Simulation summary

Formula  Symmetry  Case  Theory  Remark  Result  experiment
monoclinic WMoTe4  Cm, no. 8  under an applied pressure of 1 GPa  DFT-LDA  -  computed band gap 0.6 eV  -
CoCl2  P-3m1  on the lattice of CoBr2  r2SCAN+rVV10  -  net moment 1.0 μB per atom  -
hexagonal Dy2Ru9Fe3P7  P-6, no. 174  -  GGA-PBE  -  lattice constant a 9.485 Å; lattice constant c 3.812 Å  -
SrMg2Sb2  P-3m1  -  PET-MAD-S 1.6 (machine-learned potential)  -  elastic constant C44 28.84 GPa  -
monoclinic HfTi6N7  C2/m, no. 12  -0.8% axial strain in the [001] direction  GFN1-xTB (tight binding)  -  volume 9 Å³ per atom  -
tetragonal MgScS2I  I-4m2, no. 119  -  PET-MAD-S 1.6 (machine-learned potential)  -  volume 27 Å³ per atom  -
trigonal Mg2STe  P3m1, no. 156  (11-20)-plane biaxial strain: +1%  SCAN  -  computed smallest direct gap 1.957 eV  -
TiAlO3  R3c  +3% uniaxial strain along [1-100], other dimensions held  SevenNet-l3i5 (machine-learned potential)  -  energy relative to the unstrained cell 9.024 meV/atom; uniaxial stress, positive in tension 9.693 GPa  -
tetragonal TaSbO5  I4mm, no. 107  under an applied pressure of 8 GPa  r²SCAN  -  mean electron mass 1.26 electron masses  -
cubic TiNi2Al  Fm-3m, no. 225  -  LAK  -  computed band gap 0.0 eV  band gap 0 eV (Heusler, a metal, no gap)
rhombohedral Zr2Rh2BiSb  R3m, no. 160  +1.5% axial strain in the [0001] direction  HSE06@PBE  -  computed band gap 1.1 eV  -
Co2PtSi6  Immm  -  RPBE  doubtful: it includes the strain energy of another functional's geometry  energy of formation -0.4 eV per atom  -
rhombohedral Hf3O  R-3c, no. 167  -  r²SCAN  -  volume 17 Å³ per atom  -
rhombohedral Li3ZnSn  R3m, no. 160  +1.2% axial strain in the [0001] direction  PET-MAD-S 1.6 (machine-learned potential)  -  energy relative to the unstrained cell 0.656 meV/atom; uniaxial stress, positive in tension 1.016 GPa  -
FeO  Fm-3m  +4.5% uniaxial strain along [111]  GGA-PBE  -  net moment 2.0 μB per atom  -
B4 MgO  -  +5.4% shear deformation between [1-100] and [0001]  GGA-PBE  -  mean distance to the nearest neighbour 1.985 Å; shortest distance from O to its first shell of neighbours 1.985 Å; longest distance from O to its first shell of neighbours 2.005 Å  -
C15 HfZn2  Fd-3m  -  GGA-PBEsol  without LO-TO splitting  top optical phonon 287 cm⁻¹  -
orthorhombic GaAl2N3  Cmc21, no. 36  (001)-plane biaxial strain: -1.6%  GGA-PBEsol  without LO-TO splitting  top optical phonon 809 cm⁻¹  -
tetragonal Sr3Zr2O7  I4/mmm, no. 139  -  r²SCAN  -  computed smallest direct gap 3.940 eV  -
8H-SiC  -  -  PBE0@PBE  -  computed smallest direct gap 4.521 eV  SiC (3C, F-43m): smallest direct gap 6.0 eV (298 K)
trigonal Pb3HfZr2Se9  P3m1, no. 156  under an applied pressure of 4 GPa  B3LYP  -  computed smallest direct gap 1.461 eV  -
Zr3Ge3N8  R3  +1% biaxial strain in the (0001) plane  r²SCAN  -  strain normal to the (0001) plane -0.445 %  -
Sn7Si3  Imm2  -  GGA-PBEsol  -  volume 24 Å³ per atom  -
YMnGa  P4/nmm  -  PET-OMat-S (machine-learned potential)  -  volume 20 Å³ per atom  -
trigonal Ga3N2P  P3m1, no. 156  (0001)-plane biaxial strain: -3%  GGA-PBEsol  -  computed band gap 0.0 eV  -
tetragonal Cu2CoSiS4  I-42m, no. 121  under an applied pressure of 10 GPa  GGA-PBEsol  -  volume 15 Å³ per atom  Cu2CoSiS4 (I-42m) at ambient pressure: volume 17.87 Å³/atom (diffraction)
tetragonal Ca2AlTaO6  P4/mmm, no. 123  -  HSE06@PBE  -  computed band gap 3.5 eV  -
cubic Ga4C  P-43m, no. 215  under an applied pressure of 8 GPa  DFT-LDA  -  density of states within about 0.2 eV of the Fermi level 0.298 states/eV per atom  -
Nb3W3C2N4  Cm  -  GGA-PBE  -  volume 11 Å³ per atom  -
orthorhombic VO2  Pnma, no. 62  -  GGA-PBEsol  -  density 2.946 g/cm³; mean distance to the nearest neighbour 1.791 Å; lattice constant a 5.873 Å; lattice constant b 3.797 Å; lattice constant c 8.386 Å; shortest distance from V to another atom 1.755 Å  VO2 (P21/c): density 4.65 g/cm³
trigonal Mg3SnSi2N6  P31m, no. 157  -  PET-OMAD-S (machine-learned potential)  -  volume 12 Å³ per atom  -
RbNiCl3  P63/mmc  -  GGA-PBE  without LO-TO splitting  top optical phonon 268 cm⁻¹  -